Calculated properties

Q: What does DFT-r2SCAN give for Sc6TaVO2 (space group Fm-3m, No. 225)?
A: The mean atomic volume is 17.4 Å³ per atom.

Q: What does HISS+SOC give for LiRuPdIn (space group F-43m, No. 216)?
A: The mean density of states in a window of roughly ±0.2 eV centred on E_F is 0.518 states/eV per atom and the mean magnitude of the group velocity on the Fermi surface is 6.866 10⁵ m/s.

Q: What does MACE-MPA-0 (machine-learned potential) give for Ta6AlSi (space group Pm-3, No. 200)?
A: The minimum optical phonon frequency ω_min at the Γ point (imaginary modes negative) is 80.88 cm^-1.

Q: What does DFT-HSE06 give for Sr2CaF6 (space group Immm, No. 71)?
A: The calculated band gap is 9.07 eV.

Q: What does MACE-MPA-0 (machine-learned potential) give for LiScCuAl (space group F-43m, No. 216) (remark: without LO-TO splitting)?
A: The ω_max(Γ) is 397 cm^-1.

Q: What does DFT-r2SCAN give for In2AlGaTe4 (space group Cm)?
A: The CBM effective mass is 0.39 m₀.

Q: What does optB88-vdW give for HfVSe2Te2 (space group P-6m2, No. 187)?
A: The calculated band gap is 0.00 eV.

In experiments on Cs2AgBiBr6 (Fm-3m), the highest zone-centre phonon is 177 cm⁻¹ (by Raman spectroscopy, on a single crystal).
Task: estimate the DFT-PBEsol result for Cs2AgBiBr6 (space group Fm-3m) (+1.5% biaxial strain in the (001) plane) (remark: without LO-TO splitting).
Answer: ω_max(Γ) 171 cm^-1